Computed values

We ran MACE-MPA-0 (machine-learned potential) on V₂O₅ in Cmmm (in the unit cell of Ta₂O₅) (remark: without LO-TO splitting) and found that its highest Γ-point phonon frequency is 449 cm⁻¹. In experiments on unstrained V2O5 (Pmmn), the highest zone-centre phonon is 992 cm⁻¹ (Raman spectroscopy).

We ran MACE-MPA-0 (machine-learned potential) on BaMgBiCl in P4/nmm (remark: without LO-TO splitting) and found that its highest Γ-point phonon frequency is 271 cm⁻¹.

We ran PET-OMAD-S (machine-learned potential) on TaNb2C3 in Immm (+2% biaxial strain in the (001) plane) (remark: without LO-TO splitting) and found that its highest Γ-point phonon frequency is 632 cm⁻¹.

When HgZnSe2 in P3m1 (on the lattice of HgZnS2) is calculated with Stillinger-Weber (force field) (remark: without LO-TO splitting), the highest Γ-point phonon frequency is 357 cm⁻¹.

When CuPt-ordered In₀.₅Ga₀.₅As (+1.5% equibiaxial strain in (0001)) is calculated with PET-OMat-S (machine-learned potential) (remark: without LO-TO splitting), the highest Γ-point phonon frequency is 229 cm⁻¹.

When stannite Cu₂CdSnSe₄ in I4̄2m (-2.4% biaxial strain parallel to (001), zero out-of-plane strain) is calculated with DFT (r2SCAN) (remark: without LO-TO splitting), the highest Γ-point phonon frequency is 245 cm⁻¹.

We ran PET-OMAD-S (machine-learned potential) on AlC in P6₃/mmc (remark: without LO-TO splitting) and found that its highest Γ-point phonon frequency is 659 cm⁻¹.

We ran PET-OMat-S+D3(BJ) (machine-learned potential) on WMoSe3Te in P3m1 (remark: without LO-TO splitting) and found that its highest Γ-point phonon frequency is 341 cm⁻¹.

We ran MACE-MPA-0 (machine-learned potential) on Sr2MgReS6 in I4/m (remark: doubtful: it relaxed to a cell whose proportions differ from the given one's by over 8%; without LO-TO splitting) and found that its highest Γ-point phonon frequency is 362 cm⁻¹.

We ran DFT (r2SCAN) on hexagonal diamond Sn (remark: without LO-TO splitting) and found that its highest Γ-point phonon frequency is 194 cm⁻¹. As measured, Sn (β-Sn, I41/amd) has a highest zone-centre phonon of 132.5 cm⁻¹ (Γ5 mode, neutron scattering).

We ran PET-MAD-S 1.6 (machine-learned potential) on AgAu₂Pt in F4̄3m (remark: without LO-TO splitting) and found that its highest Γ-point phonon frequency is 144 cm⁻¹.

We ran PET-OMat-S (machine-learned potential) on ordered Hf₀.₅Ti₀.₅Si in Pmmm (remark: without LO-TO splitting) and found that its highest Γ-point phonon frequency is 356 cm⁻¹.